According to DFT (r2SCAN), La3Bi5Sc7IrO24 (P1) has an atomic volume of 13 Å³/atom. At the DFT (r2SCAN) level, ordered Ba0.25Ca1.75NBr (R3m, No. 160) shows a shear elastic modulus of 33 GPa and a Young's modulus of elasticity of 82 GPa. According to HSEsol, ordered CsCuMg0.5Zn0.5Te2 (C222, No. 21) has a magnetic moment of 0.0 μB/atom. At the r²SCAN+rVV10 level, kyawthuite (bismuth antimonate) (C2/c, No. 15) shows an atomic volume of 13 Å³/atom. Experiment gives it a volume of 12.86 Å³/atom (293 K, diffraction). At the DFT (r2SCAN) level, ordered Mg0.5Zn0.5F2 (Cmmm, No. 65) shows an atomic volume of 11 Å³/atom. At the r²SCAN+rVV10 level, Na2Th5Yb2 (P-3m1, No. 164) shows an atomic volume of 33 Å³/atom. According to RPBE, the (001) surface of GaGeIrMgRh2 (Pnma, No. 62) has a RPBE-calculated hydrogen adsorption energy ΔE_H* of -0.63 eV, an OH adsorption energy using the revised PBE functional of Hammer, Hansen and Nørskov of 0.00 eV and a difference in adsorption energy (H minus OH) calculated with the RPBE functional of -0.63 eV. At the r²SCAN+rVV10 level, GeTeY (P-3m1, No. 164) (ISPIN = 1) shows an incompressibility of 33 GPa. According to DFT (r2SCAN), strontium monoaluminate (SrAl2O4) (Pnma, No. 62) has a shear elastic modulus of 111 GPa and a Young's modulus of elasticity of 277 GPa. According to HSEsol, Hg3Mg12SnTe16 (P-4m2, No. 115) (ISPIN = 1) has a density of 4.68 g/cm3. According to DFT (r2SCAN), the (01-12) surface of O4Ti2Zn (R3m, No. 160) has a surface energy per unit area of 1.1 J/m2. At the DFT (r2SCAN) level, LaN4PaTi2 (Pmmn, No. 59) shows an E_f of -1.7 eV/atom. According to DFT (r2SCAN), the (001) surface of As4BaCsRu4 (P4/mmm, No. 123) has a WF of 0.8 eV. According to DFT (r2SCAN), the (210) surface of MgZnO2 (Pna21) has a surface energy per unit area of 1.3 J/m2. According to DFT (r2SCAN), MoRh2 (Cmcm, No. 63) has a density of 11.78 g/cm3, an energy above the convex hull of competing phases of -13 meV/atom, a cohesive energy Ec of 5.76 eV/atom and a D(EF) of 0.67 per eV per atom. According to DD-r²SCANH with spin-orbit coupling, MgGe3Se6 (R3) has an offset of the lowest direct gap above the band gap computed with DD-r²SCANH of 0.35 eV. According to hybrid DFT (HSE06), silicon ditelluride (SiTe2) (I-42d, No. 122) has a calculated smallest valence-to-conduction band separation at the same k-point of 2.31 eV. At the DFT (r2SCAN) level, ZnBeO2 (Pna21) shows a density of 4.91 g/cm3, an energy above the convex hull of competing phases of 27 meV/atom and a cohesive energy Ec of 5.02 eV/atom. At the DFT (r2SCAN) level, As8Bi14S12SnTc (Pm, No. 6) shows a density of 7.09 g/cm3, an energy above the convex hull of competing phases of 104 meV/atom and a cohesive energy Ec of 2.95 eV/atom. At the DFT (r2SCAN) level, the (201) surface of Ca2As2O7 (P41212) shows a surface energy per unit area of 0.8 J/m2. At the derived from HSE06, and from the study of doping limits (r²SCAN+rVV10, against HSE06's band edges) level, α-tin(II) oxide shows a separation of the n-type and p-type Fermi-level pinning energies of 1.54 eV. According to G0W0 from r²SCAN, with the vacuum from r²SCAN, the (111) surface of Mg2ScO2(BO3) (Pbam) (remark: about 0.4 eV less on a face of like energy) has an E_vac − E_CBM (G0W0, most stable face) of 0.57 eV and a G0W0 ionization potential of the most stable surface of 7.68 eV. At the DFT (r2SCAN) level, silicon monophosphide (SiP) (P4/m, No. 83) shows a magnetic moment of 0.0 μB/atom. According to r²SCAN+rVV10, InLiS3SeZn2 (Pmn2_1, No. 31) has a shear elastic modulus of 23 GPa and a Young's modulus of elasticity of 62 GPa.